Compound & Symmetry & System & Method & Remark & Valence band maximum below the vacuum level [eV] & lab value \\
\hline
(0001) hexagonal GeO$_{2}$ surface & - & t$_{film}$ = 5.8 Å & LDA & - & 8.49 & - \\
(010) BiGe$_{2}$SbTe$_{5}$ surface & Cm, No. 8 & t$_{film}$ = 12.1 Å & r²SCAN & - & 4.73 & - \\
BaTeS2 & P-421m & (100) surface, 14.4 Å film & PW91 & - & 5.30 & - \\
scotlandite (O$_{3}$PbS) & - & (010) surface plane, t$_{film}$ = 5.3 Å & PBEsol & - & 6.17 & - \\
WMoSTe3 & C2/m & sheet, 2 layers & rVV10 & - & 5.23 & - \\
(100) rutile O$_{2}$Ti surface & - & t$_{film}$ = 9.2 Å & PBEsol & - & 7.70 & O2Ti (P42/mnm): ionisation energy = 8 eV ((110) face) \\
In2O3 & Pbcn & (100) surface, 8.0 Å film & PBEsol & - & 5.81 & In2O3 (Ia-3): ionisation energy = 8.15 eV \\
HgP4 & P21/c & (010) surface, 13.0 Å film & PBE0@PBE & - & 5.54 & - \\
(001) arsenopyrite-type RuSbTe surface & - & t$_{film}$ = 6.1 Å & LDA & - & 4.89 & - \\
(100) Ge$_{3}$Si$_{2}$Sn surface & Pmn2$_{1}$, No. 31 & 4.1-Å-thick slab passivated with hydrogen & rev-vdW-DF2 & - & 5.15 & - \\
SnGeS2Se2 & Cm & sheet, 2 layers & HSE06@PBE & doubtful: the step to a band edge, which was taken from another method's bands, may not hold here & 6.29 & - \\
(100) Al$_{5}$AsP$_{4}$ surface & I$\bar{4}$, No. 82 & t$_{film}$ = 17.4 Å & PBE+D3(BJ) & - & 5.16 & - \\
beta-Ga2O3 & C2/m & (100) surface, 12.1 Å film & PBE & - & 7.02 & - \\
γ-GaSe & R3m & sheet, 1 layer & LDA+SOC & - & 5.99 & GaSe (P-6m2): ionisation energy = 5.4 eV (ultraviolet photoemission in ultrahigh vacuum) \\
SnO & Pmn21 & sheet, 1 layer & PBE+D3(BJ) & - & 5.40 & SnO (P4/nmm): ionisation energy = 4.65 eV (film, p-type, measured in air, photoelectron spectroscopy in air) \\
InAlN2 & R3m & (11-20) surface, 5.0 Å film & HSE06@PBE & - & 5.69 & - \\
3C-SiC & F-43m & (110) surface, 9.3 Å film, hydrogen-capped & PBEsol+D3(BJ) & - & 5.08 & - \\
hafnium selenide HfSe$_{2}$ & P2$_{1}$/c, No. 14 & (001) surface plane, t$_{film}$ = 6.6 Å & PBE & - & 6.08 & - \\
magnesium fluoride MgF$_{2}$ & - & slab model of the (100) surface, approx. thickness 9 Å, H instead of the outermost F & PBEsol & - & 6.51 & - \\
InAlPAs & R3m & (11-20) surface, 10.3 Å film & HSE06 & - & 5.56 & - \\
gallium nitride GaN & - & slab model of the (10$\bar{1}$0) surface, ≈11-Å-thick layer & r2SCAN+D3(BJ) & - & 5.90 & - \\
Ga$_{8}$Se$_{5}$Te$_{3}$ & - & freestanding sheet & MS2 & doubtful & 5.72 & - \\
Cd3SSeTe & Imm2 & (010) surface, 6.6 Å film & PBE & - & 5.36 & - \\
As$_{2}$Br$_{2}$HfTi & Pm, No. 6 & freestanding sheet, 2-layer slab & r²SCAN & doubtful & 4.40 & - \\
alpha-GeSe & Pnma & sheet, 2 layers & r2SCAN+rVV10 & - & 4.91 & GeSe (orthorhombic (GeS-type, Pnma)): ionisation energy = 5.47 eV (photoemission) \\
strontium telluride SrTe$_{2}$ & Pa$\bar{3}$, No. 205 & (001) surface plane, t$_{film}$ = 4.0 Å & PBE & - & 4.53 & - \\
(010) Al$_{3}$As$_{2}$Ga$_{2}$Sb$_{3}$ surface & Cm, No. 8 & t$_{film}$ = 8.5 Å & PW91 & - & 4.81 & - \\
(100) t-O$_{2}$Zr surface & - & t$_{film}$ = 7.2 Å & PBEsol & - & 6.08 & - \\
Na2PdC2 & P-3m1 & (11-20) surface, 8.9 Å film & r2SCAN+rVV10 & - & 3.78 & - \\
ScGaS3 & P3m1 & sheet, 1 layer & r²SCAN & doubtful & 7.43 & - \\
PbSnSe2 & R-3m & (11-20) surface, 8.7 Å film & PBE & - & 4.56 & - \\
FePTe3 & - & sheet & r²SCAN & - & 5.10 & - \\